Simulation summary

GaN (P63/mmc), at 1.5 GPa; HSE06@PBE; calculated band-gap energy 2.3 eV; vs lab value: GaN (P63mc) at ambient pressure: band gap 3.39 eV (bulk)
tetragonal ordered CdS₀.₄Se₀.₂Te₀.₄ (I4̄m2, No. 119); Stillinger-Weber (force field); VRH shear modulus G 26.93 GPa; E_VRH 68.45 GPa; stiffness matrix element C11 82.28 GPa; stiffness matrix element C12 27.17 GPa; stiffness matrix element C13 36.84 GPa; stiffness matrix element C33 82.34 GPa
GeBeSeTe (P-6m2); rev-vdW-DF2; mass per unit volume 4.487 g/cm³; avg. NN distance rNN 2.437 Å; lattice constant a 3.901 Å; cell parameter along the c axis 16.19 Å; average Be-site bond length (3 nearest neighbors) 2.364 Å
rhombohedral AlTiZr₂ (R3̄m, No. 166); revPBE; magnetization M 0.0 μ_B/atom
graphite (C) (P63/mmc), +2.25% shear strain between [1-100] and [11-20]; vdW-DF-cx (remark: without LO-TO splitting); highest-frequency Γ mode without LO–TO splitting 1610 cm-1; vs lab value: unstrained C (hexagonal graphite, P63/mmc): highest zone-centre phonon 1588 cm⁻¹ (infrared spectroscopy)
tetragonal AsCr₄LiO₈ (I4̄m2, No. 119), under biaxial strain of +1% in the (001) plane, other dimensions fixed; PET-OMat-S (machine-learned potential) (remark: doubtful); strain energy 2.127 meV/atom; mean in-plane normal stress in the tension-positive convention 2.971 GPa
hexagonal MoRu₆Ti (P6̄m2, No. 187); PBE; density of electronic states g(E) within roughly 0.2 eV on either side of the Fermi level 1.303 states/eV per atom
orthorhombic Al₂EuGaMn (Pnma, No. 62); PBE+U; magnetization M 0.9 μ_B/atom
tetragonal CoRuSi₄ (I4₁/amd, No. 141); MACE-MPA-0 (machine-learned potential); frequency of the lowest Γ-point optical mode (negative values denote imaginary frequencies) 15.00 cm-1
hexagonal CHfNNb (P6̄m2, No. 187); PBEsol; density of electronic states g(E) within roughly 0.2 eV on either side of the Fermi level 0.392 states/eV per atom; mean magnitude of the group velocity on the Fermi surface 5.992 10⁵ m/s
trigonal As₅Cs₃O₉ (P31m, No. 157); LDA (remark: doubtful: it includes the strain energy of another functional's geometry); formation energy from the elements -1.5 eV/atom
monoclinic ordered ZnGe₀.₅Si₀.₅N₂ (P2₁, No. 4); HSE06@PBE; calculated band-gap energy 4.2 eV
4H-CSi, relaxed from P63mc; PBE; total-energy difference E − E_R3m -0.74 meV/atom
tetragonal Ba₃O₉Ti₂Zr (P4mm, No. 99), -1% equibiaxial strain in (001); rigid-ion Morse (force field) (remark: doubtful); strain energy 2.577 meV/atom; mean in-plane normal stress in the tension-positive convention -3.123 GPa
LiInS2 (Pna21), +1.5% shear strain between [100] and [010]; MACE-MPA-0 (machine-learned potential); frequency of the lowest Γ-point optical mode (negative values denote imaginary frequencies) 55.37 cm-1
tetragonal O₂Sc₂Te (I4/mmm, No. 139), uniaxial strain ∥ [001]: +1%; PBE; lattice constant a 3.722 Å; cell parameter along the c axis 11.95 Å; mass per unit volume 5.004 g/cm³; avg. NN distance rNN 2.346 Å; minimum first-shell distance around Sc 2.105 Å; distance from Sc to its farthest first-shell neighbor 2.105 Å
WMoO6 (Pmma); MACE-MPA-0 (machine-learned potential); frequency of the lowest Γ-point optical mode (negative values denote imaginary frequencies) -225.5 cm-1
monoclinic ordered WS₁.₇₅Se₀.₂₅ (Pm, No. 6), uniaxial strain ∥ [010]: +0.5%; GFN1-xTB (tight binding); orientationally averaged effective hole mass (harmonic average) 0.668 m_e; strain energy 0.257 meV/atom; uniaxial stress σ (positive in tension) 0.946 GPa
Hf4PtZn (C2/m); PBE; Debye temperature (elastic) 249.6 K
cubic AlHfLaO₆Pb (F4̄3m, No. 216); r²SCAN; volume per atom 12 A^3/atom
orthorhombic GeO₆Si₂ (C222, No. 21), +2.4% equibiaxial strain in (100); LDA; calculated lowest direct band-gap energy E_dir 4.380 eV
rhombohedral ordered In₀.₅Ga₁.₅O₃ (R3, No. 146), +2.4% equibiaxial strain in (0001); PBEsol; lattice constant a 5.259 Å; cell parameter along the c axis 13.44 Å; mass per unit volume 6.500 g/cm³; avg. NN distance rNN 1.980 Å; minimum first-shell distance around Ga 1.953 Å; distance from Ga to its farthest first-shell neighbor 2.128 Å
tetragonal KNi₂Se₂ (I4/mmm, No. 139), +2% equibiaxial strain in (001); PET-MAD-S 1.6 (machine-learned potential); strain energy 2.602 meV/atom; mean in-plane normal stress in the tension-positive convention 1.073 GPa
orthorhombic FeHf₂KO₆ (Amm2, No. 38); r²SCAN+rVV10 (remark: not the ground state); CBM effective mass 5.30 m_e
WMo3N4 (Pmm2); PET-MAD-S 1.6 (machine-learned potential); energy relative to the ordered Fmm2 structure -3.272 meV/atom
orthorhombic O₂PbSn (Cmc2₁, No. 36); r²SCAN; orientationally averaged effective hole mass (harmonic average) 1.299 m_e
tetragonal Al₂IrRh (P4/mmm, No. 123); PBEsol; Debye temperature (elastic) 432.9 K
rhombohedral ordered AlAs₀.₅Sb₀.₅ (R3m, No. 160), +2% strain along [112̄0], no Poisson relaxation; PBE0; calculated lowest direct band-gap energy E_dir 1.589 eV
monoclinic Ag₂Se (P2₁/c, No. 14), lattice fixed to that of Ag₂Te; r²SCAN (remark: doubtful); avg. NN distance rNN 2.626 Å; average Se-site bond length (8 nearest neighbors) 2.972 Å
orthorhombic Fe₂MnNi₅Pd₄ (Pmm2, No. 25), -1% equibiaxial strain in (001); PBEsol; magnetization M 1.2 μ_B/atom
cubic FePt (Pm3̄m, No. 221), lattice fixed to that of FeNi; PBE; magnetization M 1.5 μ_B/atom; vs lab value: unstrained FePt (L1_0, P4/mmm): saturation moment per atom 1.7 μB (approximate value, magnetometry)
monoclinic ordered Pb₃Cd₀.₅Zn₀.₅Se₄ (P2/m, No. 10), -1.5% equibiaxial strain in (001); PBE; volume per atom 27 A^3/atom